Simulation summary

- ReMoPAs3 (Cm): MGGAC near-Fermi-level density of states (DOS, window half-width ≈ 0.2 eV) 0.403 states/eV per atom
- Fe3Se2 (Cmcm): PBEsol volume 13 Å^3/atom
- VNi3Se4 (P-42m), ε_biax = +2% in the (001) plane: r2SCAN lattice parameter a 5.417 Å, lattice parameter c 5.368 Å, density ρ 5.723 g cm⁻³, average nearest-neighbor distance 2.350 Å, shortest center-to-vertex distance in the Se coordination polyhedron 2.347 Å, first-shell Se bond distance (max.) 2.365 Å
- ScU3Cu8Si8 (I4mm), +4.5% biaxial strain in the (001) plane: HSE12s calculated energy gap 0.0 eV
- α-KrF2: HSE06+D3 calculated energy gap 5.4 eV
- MgV2O4 (Cmcm): PBEsol near-Fermi-level density of states (DOS, window half-width ≈ 0.4 eV) 0.607 states/eV per atom, degree of spin polarisation around EF 72.56 %, maximum local spin moment 1.427 μ_B; vs expt.: MgV2O4 (tetragonally distorted spinel, I-4m2): ordered moment = 0.47 μB (for V, neutron diffraction)
- AuRhGeS4 (Imma), ε_biax = -2.25% in the (100) plane: TASK calculated energy gap 0.8 eV
- Mn12Si5 (R32): PBEsol net magnetic moment μ 1.0 μ_B/atom
- Ta2IrNi8 (C2/m): r2SCAN shortest center-to-vertex distance in the Ni coordination polyhedron 2.459 Å, first-shell Ni bond distance (max.) 2.667 Å
- Ca3Ag2Ga (P4/mmm): PBEsol (remark: without LO-TO splitting) highest Γ-point phonon frequency 179 cm-1
- CdAlF5 (Immm): HSE06 lattice parameter a 3.656 Å, unit cell dimension b 6.470 Å, lattice parameter c 7.870 Å, density ρ 4.182 g cm⁻³, average nearest-neighbor distance 1.852 Å
- AuMgBi (P3m1): MACE-MPA-0 (machine-learned potential) volume 24 Å^3/atom
- InCrGaF6 (C2): HISS (remark: without LO-TO splitting) highest Γ-point phonon frequency 538 cm-1
- Ni2CuAl5 (Imm2): LDA volume 13 Å^3/atom
- AlGa (R-3m), -1.5% biaxial strain in the (0001) plane: r2SCAN calculated energy gap 0.0 eV
- MnNi6Al (P4/mmm): PBEsol net magnetic moment μ 0.6 μ_B/atom; vs expt.: MnNi6Al (alloy, Pm-3m): saturation moment per atom = 0.4662 μB (vibrating sample magnetometer down to 4.2 K)
- Sr2HfBiO6 (P-1): r2SCAN near-Fermi-level density of states (DOS, window half-width ≈ 0.2 eV) 0.268 states/eV per atom
- Sr3Ge2O7 (I4/mmm), -1.5% uniaxial strain along [110]: PBEsol E_strained − E_unstrained 2.351 meV/atom, tension-positive uniaxial stress -3.945 GPa
- CaMgV2O7 (C2): HSE06+BSE binding energy of the lowest zero-momentum exciton 1.997 eV, spectral position of the lowest-energy bright exciton 3.492 eV, refractive index n at 589 nm with electron-hole interaction 2.030
- Mo5Cr3 (Cmmm): MACE-MPA-0 (machine-learned potential) bulk modulus B0 320 GPa
- Ca2AlNbO6 (Fm-3m): rSCAN calculated energy gap 3.6 eV
- NbMo3Se6Te2 (P3m1), P = 4 GPa: r2SCAN near-Fermi-level density of states (DOS, window half-width ≈ 0.4 eV) 0.274 states/eV per atom
- AlB4Sb3P2 (Fmm2): rMGGAC near-Fermi-level density of states (DOS, window half-width ≈ 0.2 eV) 0.265 states/eV per atom
- Mg2La2Sb2As (I4/mmm): r2SCAN formation enthalpy -1.0 eV/atom